DFT results

1. rhombohedral Mo2PbIn2O8 [R-3m, rhombohedral]: HSE06 calculated lowest direct band-gap energy E_dir 2.930 eV
2. monoclinic CdCu2SiS2Se2 [C2, monoclinic], [100]–[010] shear strain: +2.25%: r²SCAN+D4+SOC calculated lowest direct band-gap energy E_dir 1.104 eV
3. Mg4HgSe5 [R-3m]: r2SCAN calculated lowest direct band-gap energy E_dir 1.072 eV
4. orthorhombic magnesium tetraboride [Pnma, orthorhombic], -1.2% (100) biaxial strain: M06-HF calculated lowest direct band-gap energy E_dir 4.740 eV
5. monoclinic WSrBa2O6 [C2/m, monoclinic], +0.75% (010) biaxial strain: r²SCAN0 calculated lowest direct band-gap energy E_dir 5.491 eV
6. tetragonal BaNaTeF [P4/nmm, tetragonal]: HSE06 calculated lowest direct band-gap energy E_dir 3.464 eV
7. orthorhombic C2H6Br5SeTa [Cmc21, orthorhombic]: HSE06+D3(BJ) calculated lowest direct band-gap energy E_dir 2.915 eV
8. orthorhombic HgYCsSe3 [Cmcm, orthorhombic], +1.5% strain along the [010] axis, no transverse cell relaxation: HSE06 calculated lowest direct band-gap energy E_dir 2.342 eV, elastic strain energy 0.608 meV/atom, uniaxial stress (tension positive) 0.441 GPa [experiment: unstrained HgYCsSe3 (Cmcm): band gap 2.54 eV (single crystal, (001) face, single-crystal optical absorption)]
9. cinnabar (mercury sulfide) [P3221, trigonal], pressurized to 1.5 GPa: DD-r²SCANH calculated lowest direct band-gap energy E_dir 2.275 eV [experiment: HgS (P3121) at ambient pressure: band gap 2.0 eV (red form)]
10. GeSiO3 [Pm-3m], on the lattice of GeTiO3: HSE06 calculated lowest direct band-gap energy E_dir 3.756 eV, 50th-percentile optical transition energy 6.989 eV
11. monoclinic Bi2MgO4 [C2/m, monoclinic], pressurized to 4.5 GPa: optB88-vdW calculated lowest direct band-gap energy E_dir 2.284 eV
12. Zn2SiO4-V [Imma]: HSE06 calculated lowest direct band-gap energy E_dir 4.323 eV [experiment: Zn2SiO4 (willemite, R-3): band gap 5.4 eV]